Calculations on SnTaNbO6 (Cm) (+1% biaxial strain in the (001) plane, other dimensions held) with DFT (PBEsol) yield an energy relative to the unstrained cell of 2.319 meV/atom and a mean in-plane stress, positive in tension of 2.527 GPa.

In experiments on WSi2 (hexagonal, P6222), the band gap is 0.4 eV (film, resistivity vs temperature). Calculations on hexagonal WSi2 (+0.5% uniaxial strain along [1-100]) with DFT (r2SCAN) (remark: doubtful: the gap is so narrow that the bands may be crossed or inverted) yield a theoretical band gap of 0.11 eV.

Calculations on VCu3 (Pm-3m) with rSCAN yield a theoretical band gap of 0.00 eV.

Calculations on PtAg2 (Cmcm) with EAM (force field) yield a volume of 15.7 Å³ per atom.

With hybrid DFT (HSE06), we obtain for L12 NiAu3 a lowest optical phonon at the zone centre (negative if imaginary) of 88.55 cm⁻¹.

In the lab, unstrained LaCuO3 (R-3c) shows a volume of 11.54 Å³/atom (diffraction). With MACE-MPA-0 (machine-learned potential), we obtain for LaCuO3 (R-3c) (+1.2% uniaxial strain along [11-20]) a volume of 11.9 Å³ per atom.

With HSE12, we obtain for Zr8LiPdAg2 (I4/mmm) a density of states within about 0.4 eV of the Fermi level of 0.417 states/eV per atom.

Calculations on CrF6 (R-3) with rVV10 yield a volume of 12.7 Å³ per atom.

Calculations on ZnLaPt (P4/nmm) with hybrid DFT (HSE06) yield a theoretical band gap of 0.00 eV.

Calculations on In4Ga2N3As3 (P3m1) with PET-OMAD-S (machine-learned potential) yield a volume of 19.6 Å³ per atom.

In experiments on TiS2 (C2/m), the volume is 39.12 Å³/atom (diffraction). Calculations on TiS2 (R-3m) with rVV10 yield a volume of 20.2 Å³ per atom.

With PBEsol+D3(BJ), we obtain for InGaAl2N4 (P-42m) a volume of 11.8 Å³ per atom.

With bond-order (force field), we obtain for Cd2Zn3Te5 (I-4m2) (+2.4% shear strain between [100] and [001]) an energy relative to the unstrained cell of 1.514 meV/atom and a shear stress of 0.662 GPa.

With hybrid DFT (HSE06), we obtain for Pb3GeSn2 (P3m1) a volume of 36.2 Å³ per atom.

Calculations on LaZn3Al (I4mm) with rMS-RPBEl yield a volume of 19.9 Å³ per atom.

With DFT (r2SCAN), we obtain for Pb2CdS2Se (Cm) (+2% biaxial strain in the (001) plane) a theoretical smallest direct gap of 1.388 eV.

Calculations on MgGe2I6 (C2/m) with HISS yield a theoretical smallest direct gap of 3.262 eV.

Calculations on SrZnAsI (R-3m) with PET-OMat-S+D3(BJ) (machine-learned potential) yield a formation energy of -1.13 eV per atom.

With DFT-LDA, we obtain for Ca2Zn3La (P4/mmm) a theoretical band gap of 0.00 eV.

Calculations on In2BC2 (I4/mmm) with hybrid DFT (HSE06) yield a density of states within about 0.2 eV of the Fermi level of 0.104 states/eV per atom, a shear modulus (Hill average) of 63.81 GPa, a Young's modulus (Hill average) of 162.6 GPa, an elastic constant C11 of 215.7 GPa, an elastic constant C12 of 65.93 GPa and an elastic constant C13 of 36.09 GPa.

Calculations on Ag2ZnSiO4 (I-4) with MGGAC yield a theoretical smallest direct gap of 1.274 eV.

In the lab, K3Cu3P2 (R-3m) at ambient pressure shows a volume of 23.53 Å³/atom (diffraction). With hybrid DFT (HSE06), we obtain for K3Cu3P2 (R-3m) (at 1 GPa) a volume of 23.1 Å³ per atom.

Calculations on Al2C (P-3m1) with hybrid DFT (HSE06) yield a formation energy of 0.26 eV per atom.

With hybrid DFT (HSE06), we obtain for Hf2NbBi (P4/mmm) a lowest optical phonon at the zone centre (negative if imaginary) of 96.11 cm⁻¹.

With PET-OMAD-S (machine-learned potential), we obtain for TiNbCN (R-3m) a lowest optical phonon at the zone centre (negative if imaginary) of 130.4 cm⁻¹.

With DFT (r2SCAN), we obtain for MgZnSSe (P-4m2) (+2% biaxial strain in the (001) plane) a strain normal to the (001) plane of -2.593 %.

Calculations on SiH3I (Cmc2_1) (at 4 GPa) with r²SCAN+D3(BJ) yield a theoretical band gap of 3.30 eV.

Calculations on Cd2ZnSeTe2 (I-4m2) (+3.6% shear strain between [001] and [100]) with DFT (r2SCAN) yield an energy relative to the unstrained cell of 2.983 meV/atom and a shear stress of 0.862 GPa.

Calculations on BaPbWO6 (P312) with PET-MAD-S 1.6 (machine-learned potential) yield a lowest optical phonon at the zone centre (negative if imaginary) of 40.02 cm⁻¹.

With DFT (PBEsol), we obtain for Ba3In4O9 (R3) (remark: doubtful) a hole mass (harmonic mean over directions) of 1.653 m_e.

Calculations on CeMnGe (P4/nmm) with HSEsol yield a density of states within about 0.4 eV of the Fermi level of 0.731 states/eV per atom.

Calculations on Zn6TiO8 (Fm-3m) (-1.5% uniaxial strain along [111]) with PET-OMat-S (machine-learned potential) yield an energy relative to the unstrained cell of 1.338 meV/atom and a uniaxial stress, positive in tension of -2.591 GPa.